Calculated properties

mTASK predicts that a (001)-oriented film of In1 O4 V1 (thickness ≈ 7 Å, S substituted for the outermost O) has a calculated band gap of 0.00 eV.

HISS+SOC gives trigonal C1 Hf2 N4 in P3̄m1 a calculated band gap of 4.08 eV.

hybrid DFT (HSE06) gives triclinic Ag3 Au1 Cd2 O8 in P1̄ a calculated band gap of 2.20 eV.

rev-vdW-DF2 predicts that In3GaTeSe3 in Pm (remark: doubtful: the gap is so narrow that the bands may be crossed or inverted) has a calculated band gap of 0.04 eV.

hybrid DFT (HSE06) predicts that monoclinic Al2 Au5 Zn2 (010) in C2/m (t_film = 4.4 Å) has a calculated band gap of 0.00 eV.

hybrid DFT (HSE06) predicts that CoNi in R-3m has a calculated band gap of 0.00 eV.

Experimentally, bulk GdNbO4 (monoclinic fergusonite, C2/c) has a band gap of 4.93 eV (powder, UV-vis diffuse reflectance). hybrid DFT (HSE06) predicts that fergusonite GdNbO₄ (010) (t_film = 11.0 Å) has a calculated band gap of 4.96 eV.

hybrid DFT (HSE06) predicts that the (110) surface of Ti2RuRh in Fm-3m (6.5 Å film) has a calculated band gap of 0.00 eV.

rSCAN gives Cs2CdGeO4 in I-4 a calculated band gap of 3.06 eV.

In the lab, bulk Ag2 Sn1 Te3 (phase not stated) shows a band gap of 0.08 eV (thermal gap, transport). hybrid DFT (HSE06) gives orthorhombic Ag2 Sn1 Te3 (110) in Cmc2₁ (t_film = 13.5 Å) a calculated band gap of 1.21 eV.

DFT (r2SCAN) predicts that an atomically thin sheet of Ge2 H3 Si10 has a calculated band gap of 0.91 eV.

hybrid DFT (HSE06) gives monoclinic K2 Sn3 Te5 in C2/m a calculated band gap of 0.32 eV.

hybrid DFT (HSE06) gives tetragonal Al1 La1 Mg1 Pd2 (100) in P4/nmm (t_film = 6.4 Å) a calculated band gap of 0.00 eV.

hybrid DFT (HSE06) gives monoclinic Fe1 Sc5 (110) in C2/m (t_film = 12.2 Å) a calculated band gap of 0.00 eV.

DFT (LDA) gives cubic F6 Ge1 K2 in Fm3̄m a calculated band gap of 6.15 eV.

DFT-PBEsol gives tetragonal Cu1 Ga1 Si2 Sr1 in I4̄m2 a calculated band gap of 0.00 eV.

hybrid DFT (HSE06) gives monoclinic Ge2 Se1 Te1 in P2/m a calculated band gap of 0.18 eV.

DFT-PBEsol gives rhombohedral Mg1 O3 Zr1 in R3̄ a calculated band gap of 4.57 eV.

HSEsol gives tetragonal Au1 Pd8 (100) in I4/mmm (t_film = 16.5 Å) a calculated band gap of 0.00 eV.

hybrid DFT (HSE06) predicts that tetragonal Ca1 Ga1 Ge1 Rh2 (100) in I4mm (t_film = 6.2 Å) has a calculated band gap of 0.00 eV.

hybrid DFT (HSE06) predicts that the (100) surface of Mg2Zn3Al2 in C2/m (9.1 Å film) has a calculated band gap of 0.00 eV.

mBJ predicts that orthorhombic Cs1 Mg1 P3 Zn3 in Pmm2 has a calculated band gap of 1.38 eV.

hybrid DFT (HSE06) predicts that tetragonal Al1 In1 Rh4 Sc2 in P4/mmm has a calculated band gap of 0.00 eV.

hybrid DFT (HSE06) gives cubic Cu1 Mg1 Ni1 Sc1 (110) in F4̄3m (t_film = 6.6 Å) a calculated band gap of 0.00 eV.